First-principles data

| Compound | Space group | Method | Remark | Result | experiment |
|---|---|---|---|---|---|
| InB3N4 | Imm2 | r2SCAN+rVV10 | doubtful | hole mass (harmonic mean over directions) 0.535 m_e | - |
| wurtzite ZnS | P63mc | PBE | - | elastic constant C33 133.4 GPa; elastic constant C44 27.54 GPa | C33 = 140 GPa (single crystal, ultrasonic), C44 = 28.6 GPa |